Simulation summary

compound  symmetry  system  theory  remark  result  experiment
Pd3Se4  P-1  Te substituting for Se (5-fold site), 1 in 20  PBEsol  -  density of states within about 0.4 eV of the Fermi level 0.486 states/eV per atom  -
BiPtBaO6  P312, no. 149  V_O^{×} center, cell size N_atoms = 27  r2SCAN  -  density of states within about 0.4 eV of the Fermi level 0.519 states/eV per atom  -
Mo3Cs2As3  P-6m2, no. 187  Pb_As center (site 2 of 2), on 1 of 12 sublattice sites  PBEsol  -  density of states within about 0.4 eV of the Fermi level 0.554 states/eV per atom  -
NbSe2  Cmcm, no. 63  -  r2SCAN+D3(BJ)  -  density of states within about 0.4 eV of the Fermi level 0.712 states/eV per atom  -
GaIn2Ag9  P4/mmm, no. 123  In_i^{×} center, cell size N_atoms = 24  LDA  doubtful  density of states within about 0.4 eV of the Fermi level 0.270 states/eV per atom  -
ZrHfS3Te  P-3m1, no. 164  Br_S center (site 3 of 3), on 1 of 18 sublattice sites  rVV10  -  density of states within about 0.4 eV of the Fermi level 0.316 states/eV per atom  -
A15 AlMo3  Pm-3n, no. 223  Pb_Mo center, on 1 of 24 sublattice sites  SG4  -  density of states within about 0.4 eV of the Fermi level 0.544 states/eV per atom  -
Co5Y  P6/mmm, no. 191  -  PBEsol  -  density of states within about 0.4 eV of the Fermi level 1.455 states/eV per atom; spin polarisation near the Fermi level -66.80 %; largest spin moment on one atom 1.459 μB  ordered moment 1.72 μB (for Co, polarized neutron diffraction)
TiCoSi  P-62m  Mg substituting for Ti, 16.7% Mg  PBEsol  -  density of states within about 0.4 eV of the Fermi level 0.685 states/eV per atom  -
Cu2NiSi  Fmmm, no. 69  -  r2SCAN  -  density of states within about 0.4 eV of the Fermi level 0.351 states/eV per atom  -
Mo2W4Ta3  P-3m1, no. 164  Mo_Ta^{×} center (next to 1 Mo, 3 Ta and 4 W), cell size N_atoms = 36  r2SCAN  -  density of states within about 0.4 eV of the Fermi level 0.446 states/eV per atom  -
Al4RhSrSi2  P4/mmm, no. 123  Ga_Al center, on 1 of 16 sublattice sites  optB88-vdW  -  density of states within about 0.4 eV of the Fermi level 0.248 states/eV per atom  -
TaW5Mo2  Pbam  neutral W vacancy (site 3 of 3), 32-atom cell  r2SCAN  -  density of states within about 0.4 eV of the Fermi level 0.483 states/eV per atom  -
ZrVSe4  P2/m  As substituting for Se (next to 1 V and 2 Zr), 25% As  r2SCAN+D3(BJ)  -  density of states within about 0.4 eV of the Fermi level 0.483 states/eV per atom; spin polarisation near the Fermi level 45.01 %; net spin moment of the cell 0.594 μB; largest spin moment on one atom 0.975 μB  -
AgZr2Se4  I4_1/amd, no. 141  Au_Ag center, on 1 of 4 sublattice sites  vdW-DF-C09  -  density of states within about 0.4 eV of the Fermi level 0.453 states/eV per atom  -
MoV2Si  Ama2, no. 40  Vac_Mo^{×} center, cell size N_atoms = 32  r2SCAN  -  density of states within about 0.4 eV of the Fermi level 0.723 states/eV per atom  -
PtMn3Nb2  P6_3/mmc, no. 194  Ni_Pt center, on 1 of 6 sublattice sites  PBEsol  -  density of states within about 0.4 eV of the Fermi level 1.015 states/eV per atom  -
L12 Ru3Nb  -  Si_Nb center, x_Si = 25%  PBEsol  -  density of states within about 0.4 eV of the Fermi level 1.061 states/eV per atom  -
MoAs2  Cmc21  -  PBEsol  -  density of states within about 0.4 eV of the Fermi level 0.261 states/eV per atom  -
Y2FeIr4P3  C222  -  vdW-DF-cx  -  density of states within about 0.4 eV of the Fermi level 0.380 states/eV per atom; spin polarisation near the Fermi level 3.85 %; largest spin moment on one atom 2.306 μB  -
Sn3Si4  C2/m, no. 12  V_Si^{×} center (site 2 of 4), cell size N_atoms = 42  PBEsol  -  density of states within about 0.4 eV of the Fermi level 0.155 states/eV per atom  -
GaNb3C  Cmcm, no. 63  V_Ga^{×} center, cell size N_atoms = 30  PBEsol  -  density of states within about 0.4 eV of the Fermi level 0.558 states/eV per atom  -
W3NbS6Se2  Imm2, no. 44  Bi_Se center, on 1 of 4 sublattice sites  GFN1-xTB (tight binding)  -  density of states within about 0.4 eV of the Fermi level 0.483 states/eV per atom  -
Al2GaLa5  I4/mcm, no. 140  In_Al center, on 1 of 8 sublattice sites  r2SCAN  -  density of states within about 0.4 eV of the Fermi level 0.963 states/eV per atom  -